We ran HSEsol on ordered CoAl0.75Ga0.25 (P4/mmm, No. 123) (under an applied pressure of 10 GPa) and found that its calculated band gap is 0.00 eV.

We ran SCAN+rVV10 on Al3B5N5As3 (P3m1, No. 156) and found that its E_f is -0.18 eV atom⁻¹.

We ran r2SCAN+rVV10 on 4Hb-tantalum disulphide (ε_[1-100] = -3%, uniaxial) and found that its density of states N(E) averaged over approximately E_F ± 0.4 eV is 0.488 states/eV per atom.

When RhC6N6H3 (P-31m, No. 162) (-2.4% isotropic strain within the (0001) plane) is calculated with DFT-r2SCAN (remark: doubtful), the directionally averaged hole effective mass (harmonic mean) is 2.799 m0.

When C6H16B2Cl4N2 (P-1, No. 2) is calculated with HSE06+D3, the calculated minimum direct band gap is 7.529 eV.

We ran DFT-HSE06 on MgAl2Te4 (Ama2, No. 40) and found that its calculated minimum direct band gap is 1.734 eV.

We ran PET-OMat-S (machine-learned potential) on ZrIr7 (Fm-3m, No. 225) (ε_[110] = +2%, uniaxial) and found that its ΔE vs. the undeformed cell is 8.097 meV per atom and its uniaxial stress σ (positive in tension) is 8.441 GPa.

When SrAl2O4 (P21) (-1.5% biaxial strain in the (010) plane) is calculated with DFT-HSE06, the calculated minimum direct band gap is 6.137 eV and the median photon energy hν for optical transitions is 13.15 eV. Measurements on unstrained SrAl2O4 (P21) find a band gap of 6.5 eV.

We ran DFT-PBEsol on Ga10N8AsP (C222, No. 21) and found that its density of states N(E) averaged over approximately E_F ± 0.4 eV is 0.071 states/eV per atom.

We ran MACE-MPA-0 (machine-learned potential) on MnFe8Pt2Pd (Amm2, No. 38) (shear strain of +4.5% between the [001] and [010] directions) (remark: not the ground state) and found that its ΔE vs. the undeformed cell is 1.410 meV per atom and its stress in shear is 0.836 GPa.

When ordered CaMgSi0.5Ge0.5 (Cm, No. 8) is calculated with DFT-HSE06, the calculated band gap is 0.28 eV.

When LaTiZr6 (P-6m2, No. 187) is calculated with DFT-r2SCAN, the volume is 23.9 Å³/atom.

We ran PET-MAD-S 1.6 (machine-learned potential) on TaAsTe (Immm, No. 71) and found that its E_f is -0.45 eV atom⁻¹.

We ran DFT-PBEsol on lithium tetrachlorogallate (I-4, No. 82) (under an applied pressure of 2 GPa) and found that its volume is 22.4 Å³/atom.

When CuAgZnSiSe2Te2 (C2, No. 5) is calculated with DFT-r2SCAN, the calculated minimum direct band gap is 0.390 eV.

We ran rSCAN on ordered Cd0.4Zn0.6Se0.6Te0.4 (Cm, No. 8) (remark: doubtful: it includes the strain energy of another functional's geometry) and found that its E_f is -0.68 eV atom⁻¹.

When calcium thioaluminate (I422, No. 97) (uniaxial strain ∥ [100]: +1.6%, transverse dimensions constant) is calculated with TASK, the CBM effective mass is 0.57 m0.

We ran r2SCAN+rVV10 on MoSn2S2Se4 (C2/m, No. 12) and found that its theoretical density is 5.475 g/cm3, its average nearest-neighbor distance ⟨d_NN⟩ is 2.585 Å, its cell length a is 13.67 Å, its unit-cell parameter b is 3.643 Å, its length of lattice vector c is 8.950 Å and its conventional unit-cell parameter β is 103.8 degrees.

We ran DFT-PBEsol on Ba3Ni2O6 (I4/mmm, No. 139) (-2.4% isotropic strain within the (100) plane) and found that its density of states N(E) averaged over approximately E_F ± 0.4 eV is 0.616 states/eV per atom, its spin polarization near E_F is 1.64 % and its maximum atom-resolved spin moment is 0.369 μ_B.

We ran DFT-PBEsol on BiGaSO6 (P312, No. 149) and found that its frequency of the lowest Γ-point optical mode (negative values denote imaginary frequencies) is 91.36 cm⁻¹, its relative permittivity ε_r (electronic contribution, averaged over directions) is 5.200, its long-wavelength index of refraction (isotropic average) is 2.280 and its birefringence (n_e − n_o) is 0.060.

When antimony(V) fluoride (I4/m, No. 87) is calculated with rev-vdW-DF2, the CBM effective mass is 0.83 m0.

When m-zirconium(IV) oxide (shear strain of +2.25% between the [100] and [010] directions) is calculated with DFT-r2SCAN (remark: doubtful), the directionally averaged hole effective mass (harmonic mean) is 2.590 m0.

When Ba2Au4GaGe3 (P-4m2, No. 115) is calculated with DFT-r2SCAN, the density of states N(E) averaged over approximately E_F ± 0.2 eV is 0.457 states/eV per atom.

When Cs2MgPb (Cmcm) is calculated with DFT-HSE06, the calculated minimum direct band gap is 0.364 eV.